DFT results

DFT (r2SCAN) gives orthorhombic Ti2ZnGe3 in Amm2, #38 a lowest zone-centre optic mode frequency (negative when imaginary) of 89.17 cm^-1.

DFT-PBEsol gives Zn3Ga2Se6 in R3 (+1% uniaxial strain along [0001]) a lowest zone-centre optic mode frequency (negative when imaginary) of 52.44 cm^-1.

DFT (r2SCAN) gives half-Heusler NaMgP a Tr(κ_L)/3 at 300 K of 7.546 W/m-K and a directionally averaged lattice thermal conductivity at 300 K without isotope scattering of 7.685 W/m-K.

SOGGA gives tetragonal Cd4MgSeTe4 in I-4m2, #119 a lowest zone-centre optic mode frequency (negative when imaginary) of 28.03 cm^-1.

SOGGA11 gives CsIrTe2 in P63/mmc an average electron effective mass of 0.27 m_e.

BEEF-vdW predicts that AgCuTlInSe4 in I-4 (remark: without LO-TO splitting) has a maximum zone-center phonon frequency (no LO-TO splitting) of 191 cm^-1.

DFT (r2SCAN) predicts that tetragonal HfNb2N in P4/nmm, #129 has an ab-plane electron-phonon resistivity at 300 K of 34.26 uOhm cm, a phonon-induced electrical resistivity in the c direction at 300 K of 57.09 uOhm cm, a λ_ep of 0.712 and an electron MFP at 300 K of 3.392 nm.

HISS+SOC gives TiMo7 in P4/mmm a mean atomic volume of 15.3 Å³ per atom.

hybrid DFT (HSE06) gives LiZrSe2 in P-3m1 an electronic DOS in a window of about ±0.2 eV centered on the Fermi energy of 0.351 states/eV per atom and an average electron speed at the Fermi level of 5.966 10⁵ m/s.

DSH predicts that orthorhombic Al2PAs in Pmc2_1, #26 (+1.5% axial strain along [100] at fixed cross-section) has a theoretical E_g^dir of 2.477 eV.

DFT (r2SCAN) predicts that orthorhombic Al3GaC2O2 in Fmm2, #42 (ε_[010] = +0.8%, uniaxial) has a unit-cell edge length a of 6.557 Å, a unit-cell edge length b of 6.680 Å, a c-axis lattice parameter of 8.367 Å, a density of 3.746 g cm⁻³, an average nearest-neighbor distance ⟨d_NN⟩ of 1.914 Å and a minimum distance from Ga to its nearest neighbors of 1.905 Å.

RPA@r2SCAN predicts that cubic TaCr2Mn in F-43m, #216 has a formation energy from the elements of -0.01 eV atom⁻¹.

PET-OMat-S (machine-learned potential) gives AuCuSb in F-43m a mean atomic volume of 21.1 Å³ per atom.

DFT (r2SCAN) predicts that trigonal LaAu2AgGa2 in P-3m1, #164 has an ab-plane electron-phonon resistivity at 300 K of 26.75 uOhm cm, a phonon-induced electrical resistivity in the c direction at 300 K of 139.9 uOhm cm, a λ_ep of 0.938 and an electron MFP at 300 K of 4.111 nm.

DFT (r2SCAN) gives monoclinic CdMg3ZnS2Te3 in Cm, #8 (biaxially strained by -2.4% in the (001) plane) a lowest zone-centre optic mode frequency (negative when imaginary) of 41.94 cm^-1, an average high-frequency dielectric constant of 5.436 and a long-wavelength refractive index n_∞ averaged over polarisation directions of 2.332.

DFT (r2SCAN) gives orthorhombic CoGe2 (cobalt digermanide) in Pnnm, #58 a λ_ep of 0.515 and an electron MFP at 300 K of 4.587 nm.

r2SCAN+SOC gives MgCd2SeSTe in Cm (remark: doubtful: it includes the strain energy of another functional's geometry) a formation energy from the elements of -0.91 eV atom⁻¹.

MACE-MPA-0 (machine-learned potential) gives hexagonal SrZn2Ag3 in P6/mmm, #191 a mean atomic volume of 21.3 Å³ per atom.

r2SCAN+D3(BJ)-ATM predicts that tetragonal ScZrGa in P4/nmm, #129 has an electronic DOS in a window of about ±0.2 eV centered on the Fermi energy of 0.705 states/eV per atom.

HSEsol+SOC predicts that tetragonal RhPd2In3 in P4/mmm, #123 has a mean atomic volume of 16.6 Å³ per atom.

DFT (r2SCAN) predicts that Hf4C2SbP in P-6m2 has a density of 11.40 g cm⁻³, an average nearest-neighbor distance ⟨d_NN⟩ of 2.437 Å, a unit-cell edge length a of 3.408 Å, a c-axis lattice parameter of 12.90 Å and a mean Hf-site bond distance (CN = 3) of 2.319 Å.

HSE06+D3 gives orthorhombic Br3F in Cmc2_1, #36 (remark: without LO-TO splitting) a maximum zone-center phonon frequency (no LO-TO splitting) of 535 cm^-1.

DFT (r2SCAN) gives monoclinic Pb5HgSe6 in C2/m, #12 an average electron effective mass of 0.18 m_e.

AM05 gives MgGeO3 in C2/m (remark: doubtful: it includes the strain energy of another functional's geometry) a formation energy from the elements of -2.14 eV atom⁻¹. Experimentally, MgGeO3 (phase not stated) has a formation enthalpy of -1208.3 kJ/mol (298 K).

DFT-PBEsol predicts that tetragonal La6Sn3O2 in I4/mmm, #139 has a B_0 of 64 GPa.

hybrid DFT (HSE06) gives perovskite lanthanum scandium oxide a theoretical energy band gap of 5.87 eV. In the lab, it shows a band gap of 6.0 eV (onset of optical conductivity).

DFT-PBEsol gives monoclinic BaHfAs2O8 in C2/m, #12 a B_0 of 52 GPa.

DFT-PBEsol predicts that trigonal Y2ZrIr3 in P-3m1, #164 (remark: without LO-TO splitting) has a maximum zone-center phonon frequency (no LO-TO splitting) of 200 cm^-1.

QSGW gives alpha-tungstia in P4/nmm, #129 a theoretical E_g^dir of 2.369 eV. When WO3 (P21/c) is measured, the smallest direct gap is 3.5 eV (direct optical gap, photoelectrochemical).

PET-OMat-S (machine-learned potential) predicts that orthorhombic ZrPtGeSi in Pmn2_1, #31 (remark: without LO-TO splitting) has a maximum zone-center phonon frequency (no LO-TO splitting) of 340 cm^-1.

PET-OMat-S (machine-learned potential) gives rhombohedral KYSe2 in R-3m, #166 (remark: without LO-TO splitting) a maximum zone-center phonon frequency (no LO-TO splitting) of 205 cm^-1.

DFT (r2SCAN) predicts that monoclinic CoPtSe4 in P2/m, #10 (ε_[010] = -1.5%, uniaxial) has an electronic DOS in a window of about ±0.2 eV centered on the Fermi energy of 0.305 states/eV per atom.